1. LiO (P63/mmc), started as wurtzite: LDA (VWN) (remark: doubtful: it includes the strain energy of another functional's geometry) energy difference ΔE with respect to the P63/mmc phase 574.5 meV per atom
2. CdMnTe₂ (Cm), (001) plane strained biaxially by -2%: DFT (PBEsol) total magnetic moment per atom 0.0 μB per atom
3. AgNi6Au (P4/mmm): PET-OMat-S (machine-learned potential) elastic constant C44 96.09 GPa, Poisson's ratio νH in the Hill approximation 0.330, longitudinal wave velocity of the polycrystalline aggregate 4.940 km s⁻¹, polycrystalline shear wave velocity 2.489 km s⁻¹, θD from elastic constants 358.3 K
4. niobium(IV) telluride (P6₃/mmc), (0001) plane strained biaxially by -1%: r2SCAN+D3(BJ) DOS within ~0.4 eV of EF 0.628 states/eV per atom, ΔE vs. the undeformed cell 2.229 meV per atom, mean in-plane normal stress in the tension-positive convention -1.202 GPa
5. C6H22Br4N2Sn (P-1), at 3 GPa: r2SCAN+D3(BJ) volume per atom 10 Å³/atom
6. BaAu₂ (P6/mmm): OFR2 volume per atom 27 Å³/atom; vs observed: volume = 27.44 Å³/atom (diffraction)
7. RhBiSe (P2₁3), (111) plane strained biaxially by +1%: MS0 calculated band gap Eg 0.4 eV
8. VRh₈ (I4/mmm): r2SCAN+SOC volume per atom 14 Å³/atom
9. CuRu₄Ni₃ (P2/m): DFT (PBEsol) volume per atom 12 Å³/atom
10. CsCr₅Se₈ (C2/m), 1.5 GPa: PBEsol+DMFT calculated band gap Eg 0.7 eV
11. ScMgAg₂Au₃ (C2): MACE-MPA-0 (machine-learned potential) formation energy -0.4 eV per atom
12. MoMnNi₂ (I4/mmm): r2SCAN meta-GGA (remark: doubtful) unit-cell edge length a 3.618 Å, cell parameter along the c axis 7.446 Å, density ρ 9.140 g/cm3, mean nearest-neighbor separation 2.559 Å
13. RbCrVCl₆ (P3̄1c): M05-2X largest local magnetic moment (spin contribution) 3.072 μ_B
14. Pt₃AlNi₄ (Pmm2): DFT (PBEsol) density ρ 13.91 g/cm3, mean nearest-neighbor separation 2.513 Å, unit-cell edge length a 2.679 Å, b 3.509 Å, cell parameter along the c axis 10.76 Å, Al-site bond length averaged over the 12 nearest neighbours 2.637 Å
15. AlBNP (C2/m): rev-vdW-DF2 calculated band gap Eg 1.4 eV
16. HgCu5 (P4/mmm): DFT-LDA DOS within ~0.2 eV of EF 0.278 states/eV per atom, energy difference ΔE with respect to the P6̄2m phase -1.94 meV per atom
17. Pt3Ni3GeSi2 (I-4m2), at 6 GPa: DFT (PBEsol) DOS within ~0.2 eV of EF 0.316 states/eV per atom
18. HfLi4Zn (F-43m): OFR2 formation energy 0.3 eV per atom
19. Ti5Sb (Cmmm): MACE-MPA-0 (machine-learned potential) (remark: doubtful: it relaxed to a cell whose proportions differ from the given one's by over 8%) lowest zone-center optical phonon frequency (negative if imaginary) 90.55 cm^-1
20. magnesium monoxide (P3m1), keeping the ZnO lattice: HSE06+BSE median ħω of optical transitions 8.072 eV
21. RbCoO2 (P63/mmc): AM05 calculated smallest direct gap 0.875 eV
22. PbSn₂Mg₂Te₅ (I4mm): HSE06 hybrid DFT calculated smallest direct gap 0.944 eV
23. In₂Ga₄Te₃S₃ (Cm): MACE-MPA-0+D3(BJ) (machine-learned potential) formation energy -0.4 eV per atom
24. LaYScAlO₆ (R3), (0001) plane strained biaxially by +0.8%: MACE-MPA-0+D3(BJ) (machine-learned potential) ΔE vs. the undeformed cell 1.873 meV per atom, mean in-plane normal stress in the tension-positive convention 3.155 GPa
25. BiTaSe₄ (C2/m): PET-OMat-S (machine-learned potential) (remark: doubtful: it includes the strain energy of another functional's geometry) formation energy -0.5 eV per atom
26. ordered Sr₂Mg₀.₅Zn₀.₅Sb₂ (Cm): r2SCAN meta-GGA unit-cell edge length a 17.73 Å, b 4.720 Å, cell parameter along the c axis 7.980 Å, density ρ 4.611 g/cm3, mean nearest-neighbor separation 3.022 Å, conventional unit cell angle β 91.05 °
27. C14N2H6SeS (P1), at 3 GPa: HSE06+D3(BJ) calculated band gap Eg 2.1 eV
28. AlB₂As₃ (P6₃mc): r2SCAN meta-GGA optical absorption threshold at 10 per micron 2.903 eV, reflectance at 589 nm 30.93 %, index of refraction at 589 nm 3.504, optical constant k at λ = 589 nm 0.079, index of refraction at 193 nm 1.875, optical constant k at λ = 193 nm 3.156
29. C₁₀H₁₀Cl₂CdN₆O₂ (P1̄), 1 GPa: PET-OMat-S+D3(BJ) (machine-learned potential) lowest zone-center optical phonon frequency (negative if imaginary) 35.43 cm^-1
30. cadmium monoxide (Fm3̄m), (001) plane strained biaxially by -1.6%: DFT (PBEsol) DOS within ~0.2 eV of EF 0.147 states/eV per atom, ΔE vs. the undeformed cell 4.843 meV per atom, mean in-plane normal stress in the tension-positive convention -3.786 GPa, mean magnitude of the group velocity on the Fermi surface 2.350 10⁵ m/s
31. Y4Ti3O12 (R-3): DFT (PBEsol) electron band mass 1.67 m_e
32. Ba₂GaNbO₆ (P4/mmm), -2.4% strain along the [100] axis, no transverse cell relaxation: MACE-MPA-0 (machine-learned potential) ΔE vs. the undeformed cell 7.043 meV per atom, σ_uniaxial (tensile > 0) -7.077 GPa